DFT results

ordered Mg0.5Zn0.5O (space group P-4m2) by DFT-LDA → static k value 7.2
tetragonal hafnium(IV) oxide, biaxial ε∥ = -2%, (001) plane by GGA-PBE (remark: doubtful) → static k value 57.4 [measured: unstrained HfO2 (phase not stated): static permittivity 25 (298 K)]
calcite-type cadmium(II) carbonate by r2SCAN meta-GGA → static k value 9.8
aluminium nitride, biaxial ε∥ = -0.5%, (10-10) plane by GGA-PBE → static k value 8.7 [measured: unstrained AlN (wurtzite, P63mc): static permittivity 8.8]
α-caesium chloride (space group Pm-3m) by GGA-PBEsol → static k value 8.3 [measured: static permittivity 7.2 (table mostly at 300 K)]
chalcopyrite zinc tin diphosphide by GGA-PBEsol (remark: doubtful) → static k value 14.7 [measured: static permittivity 10 (chalcopyrite, 300 K)]
defect chalcopyrite cadmium aluminum sulfide (space group I-4), at a pressure of 2 GPa by GGA-PBEsol → static k value 8.2
WMoSe2Te2 (space group P3m1), biaxial ε∥ = +2.25%, (0001) plane by PBE+D3(BJ) (remark: doubtful) → static k value 16.8
beta-tellurium(VI) oxide, biaxial ε∥ = -1.5%, (0001) plane by GGA-PBEsol → static k value 14.2
rock-salt silver monochloride (space group Fm-3m), biaxial ε∥ = -3%, (110) plane by GGA-PBE → static k value 15.9 [measured: unstrained AgCl (rock salt (B1), Fm-3m): static permittivity 12.3 (at 1 MHz)]
SrCd3F8 (space group Pm-3m), at 4 GPa by GGA-PBEsol → static k value 7.3
strontium magnesium selenide (SrMgSe2) (space group R-3m), -2.25% (0001) biaxial strain, out-of-plane dimension fixed by GGA-PBEsol → static k value 12.8
MgZn2Se3 (space group P3m1) by GGA-PBEsol → static k value 9.3
LiO (space group P-62m) by GGA-PBEsol → static k value 8.6
O2-lithium cobalt dioxide (space group P63mc), biaxial ε∥ = -0.75%, (0001) plane by GGA-PBEsol (remark: doubtful) → static k value 15.3
beryllium monoxide (space group P42/mnm) by GGA-PBEsol → static k value 6.9 [measured: BeO (P63mc): static permittivity 7.35 (293 K, dielectric measurement at 2 MHz)]